When ordered BeS0.5Se0.5 (space group P-4m2) ((100) biaxial strain, ε = -1%) is calculated with hybrid DFT (HSE06), the computed E_g^dir is 3.532 eV. When HgCd2S2Se (space group R3m) (on the lattice of HgMg2S2Se) is calculated with DFT (PBEsol) (remark: doubtful: the gap is so narrow that the bands may be crossed or inverted), the computed E_g^dir is 0.119 eV. Experimentally, MgO2 (Pa-3) has an optical gap of 4.41 eV (nanostructure, UV-Vis absorption). When pyrite-type MgO2 ((001) biaxial strain, ε = -3%) is calculated with DFT (r2SCAN), the computed E_g^dir is 4.770 eV. We ran HISS on ordered Mg0.8Zn0.2S0.4Se0.6 (space group Imm2) ((001) biaxial strain, ε = -1.5%) and found that its computed E_g^dir is 4.077 eV.